AuSbSeTe (space group No. 156), on the lattice of AgSbSeTe
functional: LDA
calculated band gap: 0.00 eV

WMo3Se8 (space group No. 44)
functional: r2SCAN+rVV10
calculated band gap: 0.97 eV

FePtGe2 (space group No. 4), -2.4% biaxial strain in the (001) plane
functional: WC
net moment: 0.00 μB per atom

WSe2, sheet
functional: HSE06@PBE
calculated band gap: 2.09 eV

ScInAl2N4 (space group No. 40)
functional: PBEsol
remark: doubtful
hole mass (harmonic mean over directions): 1.631 m_e

Ga2AlAs3 (space group No. 156)
functional: PW91
volume: 23.8 Å³ per atom

Ag2ZnSiSe4 (space group C2), I-4 order
functional: HSE06
calculated band gap: 1.84 eV

Fe3Pt2Ni3 (space group No. 99), -4.5% uniaxial strain along [110], other dimensions held
functional: PBEsol
net moment: 1.31 μB per atom

Cr4Nb2Si5 (space group Ibam)
functional: PBE
lattice constant a: 7.504 Å
lattice constant b: 15.78 Å
lattice constant c: 4.860 Å

Pb2CrSe2Te (space group No. 156)
functional: PBE
net moment: 0.53 μB per atom

TaNbO5 (space group No. 107), at 6 GPa
functional: WC
calculated smallest direct gap: 1.238 eV

Ti3SnO8 (space group No. 12)
functional: GFN1-xTB (tight binding)
volume: 9.2 Å³ per atom

rock-salt caesium hydride (space group No. 225)
functional: PBEsol
calculated band gap: 2.05 eV
lab value: band gap 4.4 eV (at zero pressure)

In7Te10 (space group No. 155), +2.4% biaxial strain in the (11-20) plane, other dimensions held
functional: HSE06@PBE
calculated band gap: 1.68 eV

rammelsbergite (nickel diarsenide) (space group No. 58), +0.8% biaxial strain in the (001) plane
functional: MACE-MPA-0 (machine-learned potential)
volume: 16.7 Å³ per atom
lab value: unstrained NiAs2 (Pnnm): volume 16.29 Å³/atom (diffraction)

hexagonal cadmium(II) telluride
functional: SevenNet-l3i5 (machine-learned potential)
lowest optical phonon at the zone centre (negative if imaginary): 27.26 cm⁻¹

Hf2Mo2CN (space group Cmmm)
functional: PBE
density of states within about 0.2 eV of the Fermi level: 0.595 states/eV per atom

Au2Na (space group No. 227), +1.5% uniaxial strain along [110]
functional: AM05
density of states within about 0.2 eV of the Fermi level: 0.245 states/eV per atom

3R-gallium(II) selenide, +1.2% biaxial strain in the (0001) plane
functional: rev-vdW-DF2
mean electron mass: 0.08 electron masses
lab value: unstrained GaSe (phase not stated): electron mass 0.5 m_e (in the basal plane)

hexagonal tungsten monocarbide, -3% biaxial strain in the (0001) plane, other dimensions held
functional: PBE
lowest optical phonon at the zone centre (negative if imaginary): 620.0 cm⁻¹

Cu2HgHfS4 (space group No. 121)
functional: PBEsol
elastic constant C13: 71.35 GPa
elastic constant C33: 99.98 GPa
elastic constant C44: 16.60 GPa
Poisson's ratio (Hill average): 0.407
longitudinal speed of sound in a polycrystal: 3.962 km/s
transverse speed of sound in a polycrystal: 1.565 km/s

Ga2B2N3P (space group No. 156)
functional: r2SCAN+D3(BJ)
density of states within about 0.2 eV of the Fermi level: 0.238 states/eV per atom

NiAs-type nickel(II) selenide
functional: r2SCAN
remark: doubtful: it includes the strain energy of another functional's geometry
energy of formation: -0.25 eV per atom
lab value: NiSe (phase not stated): formation enthalpy -74.9 kJ/mol (298 K)

CdZnCl4 (space group No. 12), +2.4% biaxial strain in the (100) plane
functional: PBE+D3(BJ)
energy relative to the unstrained cell: 5.899 meV/atom
mean in-plane stress, positive in tension: 1.835 GPa

SiGe (space group P3m1)
functional: PET-OMAD-S (machine-learned potential)
shear modulus (Hill average): 46.35 GPa
Young's modulus (Hill average): 115.5 GPa
elastic constant C11: 141.8 GPa
elastic constant C12: 49.34 GPa
elastic constant C13: 34.33 GPa
elastic constant C33: 163.9 GPa

Pd3Pb2S2 (space group No. 166), -1% uniaxial strain along [11-20]
functional: PBE
volume: 21.6 Å³ per atom

IrCoAl2 (space group No. 123)
functional: PBE
net moment: 0.06 μB per atom

lithium osmate (space group No. 167), -1.5% biaxial strain in the (10-10) plane
functional: PET-MAD-S 1.6 (machine-learned potential)
energy relative to the unstrained cell: 3.481 meV/atom
mean in-plane stress, positive in tension: -3.861 GPa

V3WO8 (space group P1), on the lattice of Hf3WO8
functional: HSE03
net moment: 0.42 μB per atom

YSc2Al2N5 (space group No. 160), at 3 GPa
functional: PBE
change in volume: -1.445 %

LaBi2O4Br (space group No. 123)
functional: MACE-MPA-0 (machine-learned potential)
energy of formation: -2.13 eV per atom

TaRu (space group No. 166)
functional: PBEsol
density: 14.89 g/cm³
mean distance to the nearest neighbour: 2.724 Å
lattice constant a: 2.910 Å
lattice constant c: 12.86 Å
mean distance from the Ta site to its 12 nearest neighbours: 2.817 Å
lab value: TaRu (L1_0, P4/mmm): density 14.83 g/cm³